Calculated properties

* Rb2PbHfSe4 (P-1), P-1-ordered: DFT (r2SCAN) E − E(P2/m ordering) -29.72 meV/atom
* NaAl2TaO6 (R-3): hybrid DFT (HSE06) formation energy per atom -2.82 eV per atom
* orthorhombic Bi2Se3, uniaxial strain ε = +0.75% along [010]: DFT (PBEsol) conduction-band effective mass 0.19 mₑ; vs experiment: unstrained Bi2Se3 (trigonal, R-3m): electron mass 0.15 m_e (density-of-states)
* MgBeSi2As4 (I-4): DFT (r2SCAN) hole effective mass (harmonic mean over directions) 0.270 mₑ
* Ti4CrMoPt2 (P4/mmm): vdW-DF-C09 (remark: doubtful: it includes the strain energy of another functional's geometry) formation energy per atom -0.59 eV per atom
* MnCl2 (Cmc21): rVV10 crystal density 3.080 g cm⁻³, mean NN distance 2.547 angstrom, a 3.693 angstrom, cell parameter along the b axis 6.384 angstrom, unit-cell parameter c 11.51 angstrom, average distance from the Mn site to its 4 nearest neighbors 2.547 angstrom; vs experiment: MnCl2 (scacchite, R-3m): density 2.988 g/cm³ (X-ray)
* Pb2Ga2O5 (Immm): DFT (PBEsol) volume 21.3 Å3/atom
* AgC5N6H3 (P21/c), uniaxial strain ε = +1.2% along [001]: DFT (PBEsol) (remark: doubtful: the cell isn't fully relaxed; without LO-TO splitting) highest optical phonon frequency at Γ 3069 cm-1
* CaAgS2 (P4/mmm): BLYP D(E) averaged from about 0.2 eV below to about 0.2 eV above EF 0.351 states/eV per atom, mean Fermi velocity ⟨vF⟩ 6.224 10⁵ m/s
* C8H9NO (P-1): r2SCAN+D3(BJ) volume 8.8 Å3/atom; vs experiment: volume 9.31 Å³/atom (153 K, diffraction)
* RbSc5Te8 (C2/m), uniaxial strain ε = -1% along [100]: MACE-MPA-0+D3(BJ) (machine-learned potential) E_strained − E_unstrained 0.447 meV/atom, tension-positive uniaxial stress -0.477 GPa
* Y2CuAl (P4/mmm): PET-OMat-S (machine-learned potential) volume 22.3 Å3/atom